Calculated properties

r²SCAN run on TaNbMn2Ni4 [P4/mmm, #123], SL with (m, n) = (1, 1) finished: magnetization M = 0.71 μ_B/atom
SOGGA11 run on Cu2Zn2Ge [P-3m1, #164] finished: electronic density of states near the Fermi level (within about 0.4 eV) = 0.234 states/eV per atom
GGA-PBEsol run on Nb6TlIn [P-4m2], 2 + 2 superlattice finished: formation energy from the elements = 0.06 eV per atom
HSE run on Ba2Ca4SeTe5 [C2/m, #12] finished: mean atomic volume = 35.1 Å³/atom
r²SCAN run on Sc3GeS2 [Immm, #71] finished: electronic density of states near the Fermi level (within about 0.4 eV) = 0.314 states/eV per atom
r²SCAN run on Ni3Cd [P63/mmc] finished: magnetization M = 0.37 μ_B/atom
PBEsol+DMFT run on Rh4CuAl3 [Pmmm, #47] finished: calculated energy band gap = 0.00 eV
HISS run on TaIr5 [C2/m, #12] finished: mean atomic volume = 14.4 Å³/atom
GGA-PBEsol run on BiSbTe2Se2 [C2/m], 2 + 2 superlattice finished: electron band mass = 0.20 m_0
r²SCAN run on rocksalt yttrium(III) nitride [Fm-3m, #225] finished: formation energy from the elements = -2.03 eV per atom; vs experiment: formation enthalpy = -1.55 eV/atom (fcc, 298 K)
MS-B86bl run on Mg2ZrTiO6 [R3, #146], SL with (m, n) = (2, 2) (remark: doubtful) finished: hole effective mass (harmonic mean over directions) = 2.119 m_0
PET-OMAD-S (machine-learned potential) run on NbMoB4 [P6/mmm, #191], SL with (m, n) = (1, 1) finished: mean atomic volume = 8.8 Å³/atom
WC run on NiAgIn4 [P4/nbm, #125], SL with (m, n) = (1, 1) finished: electronic density of states near the Fermi level (within about 0.4 eV) = 0.474 states/eV per atom
r²SCAN run on MoCr5AlGa [Pmm2, #25], SL with (m, n) = (1, 1) finished: calculated energy band gap = 0.00 eV
rMS-RPBEl run on Sc2AgCu [Cmcm, #63] (remark: doubtful: it includes the strain energy of another functional's geometry) finished: formation energy from the elements = -0.30 eV per atom
r²SCAN+rVV10 run on BSe (boron monoselenide), two-dimensional crystal, two monolayers stacked with a 180° twist, selenium over hollow sites finished: calculated direct band gap = 3.264 eV
GGA-PBEsol run on K2FeRuO6 [R-3m], 2 + 2 superlattice finished: formation energy from the elements = -1.29 eV per atom
PET-OMat-S (machine-learned potential) run on U2AsPS2 [P4/nmm], 1 + 1 superlattice finished: formation energy from the elements = -1.16 eV per atom
MACE-MPA-0 (machine-learned potential) run on HoOH [F-43m, #216] finished: speed of sound (longitudinal, polycrystalline) = 5.229 km/s, polycrystalline transverse sound velocity = 2.893 km/s, Debye temperature Θ_D from the average sound velocity = 422.5 K
PET-OMat-S (machine-learned potential) run on AlB2-type magnesium diboride [P6/mmm, #191] finished: mean atomic volume = 9.6 Å³/atom; vs experiment: volume = 9.68 Å³/atom (diffraction)
SevenNet-0 (machine-learned potential) run on ZrNbCN [Pmma, #51] finished: modulus of rigidity (Hill average) = 103.2 GPa, Young's modulus (Voigt–Reuss–Hill average) = 273.4 GPa, Voigt-Reuss-Hill Poisson ratio ν_VRH = 0.325, speed of sound (longitudinal, polycrystalline) = 7.374 km/s, polycrystalline transverse sound velocity = 3.756 km/s, Debye temperature Θ_D from the average sound velocity = 548.4 K
HSE run on orthorhombic Ga2Se3 [Imm2] finished: formation energy from the elements = -0.69 eV per atom; vs experiment: Ga2Se3 (phase not stated): formation enthalpy = -406 kJ/mol
r²SCAN run on Ru2Co2Cu2AlGa [P4mm, #99], SL with (m, n) = (1, 1) (remark: doubtful) finished: formation energy from the elements = -0.01 eV per atom
r²SCAN run on CsZnAs [P63/mmc] finished: calculated energy band gap = 0.78 eV